Calculations on K2Te5 [C2/m] with DFT (LDA) yield a lowest optical phonon at the zone centre (negative if imaginary) of 36.39 cm⁻¹.
With MEAM (force field), we obtain for Ni4Pt7 [P-1] a bulk modulus of 248 GPa.
Calculations on Cd3SbI3 [Pm] with PET-OMat-S (machine-learned potential) yield a bulk modulus of 11 GPa.
Calculations on RuNi3Cu4 [Cmm2] (+3.38% shear strain between [010] and [100]) with DFT-PBEsol yield a net magnetic moment of 0.13 μB/atom.
Calculations on Mo2NbZrN4 [P-3m1] with MACE-MPA-0 (machine-learned potential) yield an elastic constant C44 of 49.41 GPa, a Poisson's ratio (Hill average) of 0.384, a longitudinal speed of sound in a polycrystal of 6.806 km/s, a transverse speed of sound in a polycrystal of 2.956 km/s and an elastic Debye temperature of 448.1 K.
With hybrid DFT (HSE06), we obtain for SnGaCuSe4 [Imma] (same cell size and shape as CuAlSnSe4) an onset of strong absorption (10 per μm) of 1.671 eV, a reflectance at 589 nm of 31.30 %, a refractive index at 589 nm of 3.331, an extinction coefficient at 589 nm of 0.797, a refractive index at 193 nm of 2.158 and an extinction coefficient at 193 nm of 2.427.
Calculations on Ni5GeAs [P4/mmm] with DFT-PBEsol yield a volume of 11.8 Å³/atom.
With MACE-MPA-0 (machine-learned potential), we obtain for BiIn2Se [R-3m] (same cell size and shape as In2BiTe) a shear modulus (Hill average) of 8.25 GPa, a Young's modulus (Hill average) of 22.40 GPa, an elastic constant C11 of 34.90 GPa, an elastic constant C12 of 23.35 GPa, an elastic constant C13 of 21.37 GPa and an elastic constant C33 of 34.43 GPa.
Calculations on CsAuHgS2 [Cmme] with DFT (r2SCAN) (remark: doubtful) yield a hole mass (harmonic mean over directions) of 0.863 m_e.
Calculations on NiTa [Pmma] with hybrid DFT (HSE06) yield a formation energy of -0.08 eV/atom.
Calculations on TaVPd [P4mm] with PET-OMat-S (machine-learned potential) yield a volume of 15.7 Å³/atom.
Calculations on NbPSe [P4/nmm] with DFT-PBEsol yield a density of states within about 0.2 eV of the Fermi level of 0.549 states/eV per atom.
With DFT-PBEsol, we obtain for IrPtCo6Si4 [Pm] (-1% biaxial strain in the (001) plane) a lattice constant a of 5.078 Å, a lattice constant b of 3.694 Å, a lattice constant c of 7.152 Å, a density of 10.56 g/cm³, a mean distance to the nearest neighbour of 2.291 Å and a shortest distance from Ir to its first shell of neighbours of 2.374 Å.
Calculations on Pt4Rh5 [I4/mmm] (+1.5% uniaxial strain parallel to [110]) with SevenNet-l3i5 (machine-learned potential) yield an energy relative to the unstrained cell of 1.394 meV/atom and a uniaxial stress, positive in tension of 2.031 GPa.
With DFT-PBEsol, we obtain for WIn2Br6 [Fm-3m] (remark: without LO-TO splitting) a highest zone-center phonon frequency of 226 cm-1.
With hybrid DFT (HSE06), we obtain for Ga4In3P3Sb4 [R3m] (P = 2 GPa) (remark: doubtful: the run may have ended in a false, metastable or unconverged electronic or spin state) a calculated band gap of 0.00 eV.
With rigid-ion Morse (force field), we obtain for rutile GeO2 [P42/mnm] a volume of 9.4 Å³/atom. In the lab, GeO2 (P42/mnm) shows a volume of 9.26 Å³/atom (diffraction).
Calculations on cubic CaSiO3 perovskite [Pm-3m] ((001) plane strained biaxially by -2.25%, remaining dimensions unchanged) with TPSS yield a mean electron effective mass of 0.49 m_e.
With MACE-MPA-0 (machine-learned potential), we obtain for Hf2ZrO [Cc] a shear modulus (Hill average) of 60.05 GPa, a Young's modulus (Hill average) of 160.4 GPa, a Poisson's ratio (Hill average) of 0.336, a longitudinal speed of sound in a polycrystal of 4.699 km/s, a transverse speed of sound in a polycrystal of 2.337 km/s and an elastic Debye temperature of 300.6 K.
Calculations on Ga4Ca2SrO9 [R32] with hybrid DFT (HSE06) (remark: doubtful: it includes the strain energy of another functional's geometry) yield a formation energy of -2.28 eV/atom.
Calculations on InAg [P6/mmm] with SCAN yield a volume of 22.4 Å³/atom.
With PBEsol+DMFT, we obtain for Co7Ti [P-6m2] (-1.5% (0001) biaxial strain) a calculated band gap of 0.00 eV.
Calculations on NbHfSrKO6 [F-43m] with hybrid DFT (HSE06) yield a calculated smallest direct gap of 3.954 eV.
Calculations on Pt2Ge3Se5 [R-3m] (P = 6 GPa) with DFT (r2SCAN) yield a volume of 18.7 Å³/atom.